DFT results

According to PBEsol, AlIn2Sc3N6 (space group P3m1) (under biaxial strain of +1.5% in the (0001) plane) has a calculated smallest direct gap of 1.287 eV. At the PBEsol level, MgSiO3 (space group R32) shows a calculated smallest direct gap of 5.034 eV. Measurements on MgSiO3 (enstatite, Pbca) find a band gap of 8.8 eV (300 K, normal-incidence specular reflectance). According to PBE, Zr2SrBaO6 (space group Pmm2) (under biaxial strain of +1.5% in the (001) plane) has a calculated smallest direct gap of 3.411 eV. According to HSE06, NiPS3 (space group C2/m) (+1% (001) biaxial strain, out-of-plane dimension fixed) has a calculated smallest direct gap of 2.955 eV and a largest spin moment on one atom of 1.476 μB. When unstrained NiPS3 (monoclinic layered honeycomb, C2/m) is measured, the ordered moment is 1.05 μB (for Ni, quoted from earlier experiment). When unstrained NiPS3 (monoclinic, C2/m) is measured, the band gap is 1.6 eV (approximate). According to GFN1-xTB (tight binding), a sheet of WS2 (+1% biaxial strain in its plane) has a calculated smallest direct gap of 1.991 eV. At the HSE06@PBE level, an atomically thin sheet of ordered HfSe0.25S1.75 shows a calculated smallest direct gap of 1.899 eV. According to PBEsol+D3, In4P3As (space group Amm2) (+2% uniaxial strain along [001], other dimensions held) (remark: doubtful: the gap is so narrow that the bands may be crossed or inverted) has a calculated smallest direct gap of 0.091 eV. At the r2SCAN0 level, CuPt-ordered InP0.5As0.5 shows a calculated smallest direct gap of 1.693 eV. According to LDA, Sn2GeSe6 (space group P-31m) (+2.4% (0001) biaxial strain, out-of-plane dimension fixed) has a calculated smallest direct gap of 0.404 eV. At the HSE06@PBE level, NbTlS3 (space group Pnma) shows a calculated smallest direct gap of 1.260 eV. At the HSE06 level, InAs shows a calculated smallest direct gap of 0.400 eV. When it is measured, the band gap is 0.36 eV (cubic, 300 K). At the r2SCAN level, Hf4Sr2PbBaO12 (space group I4/mmm) (under biaxial strain of -0.5% in the (001) plane) shows a calculated smallest direct gap of 4.342 eV. At the LAK level, PbAg2O2 (space group C2/c) (uniaxial [100] strain of -3%) shows a calculated smallest direct gap of 2.073 eV. According to PBE, Ruddlesden-Popper HfSr2O4 has a calculated smallest direct gap of 4.000 eV. According to r2SCAN, Li2K2AsBr (space group R3m) (1 GPa) has a calculated smallest direct gap of 0.687 eV. According to HSEsol, SnCdN2 (space group P-4m2) (using the ZnSnN2 cell parameters) has a calculated smallest direct gap of 0.634 eV. According to GW (G0W0@PBE), HfO2 (space group P42/nmc) has a calculated smallest direct gap of 6.450 eV. Measurements on HfO2 (phase not stated) find a smallest direct gap of 5.9 eV. According to HSE06@PBE, ordered Si2.5Ge0.5N4 (space group Pm) has a calculated smallest direct gap of 5.826 eV. At the PBEsol level, a sheet of Zr2Sn2TeS3Se4 shows a calculated smallest direct gap of 0.186 eV. According to HSE06@PBE, LuRbSe2 (space group R-3m) (strained +4.5% in shear between [11-20] and [1-100]) has a calculated smallest direct gap of 3.306 eV. According to HSE06, Al4NPAs2 (space group I-4) has a calculated smallest direct gap of 1.665 eV. At the HSE06@PBE level, Al3BiO6 (space group Cm) shows a calculated smallest direct gap of 2.686 eV. According to PBEsol, MgCaOS (space group R3m) (7.5 GPa) has a calculated smallest direct gap of 2.262 eV. At the HSE03 level, ordered ZnS0.625Se0.375 (space group P3m1) shows a calculated smallest direct gap of 2.446 eV. At the PBE0@PBE level, CaCNSb (space group R3m) shows a calculated smallest direct gap of 2.033 eV. At the HSE06 level, vacancy-ordered double perovskite HfRb2Cl6 shows a calculated smallest direct gap of 5.066 eV. At the B3PW91 level, NbKO3 (space group Amm2) (initial structure: Pm) shows a calculated smallest direct gap of 4.653 eV. At the GLLB-SC level, PbCd5S6 (space group Cm) shows a calculated smallest direct gap of 2.625 eV. At the LAK level, In2CaAsP (space group P63mc) shows a calculated smallest direct gap of 1.018 eV. At the PBE0 level, Au3AsS3 (space group R3c) (on the lattice of Ag3AsS3) shows a calculated smallest direct gap of 2.963 eV. At the PBE0@PBE level, MgB2Cl8 (space group P-3m1) (on the lattice of MgB2Br8) shows a calculated smallest direct gap of 5.019 eV. At the HSE06@PBE level, GaN (under biaxial strain of +3% in the (0001) plane) shows a calculated smallest direct gap of 2.765 eV. Experiment gives unstrained GaN (wurtzite, P63mc) a band gap of 3.4 eV (optical).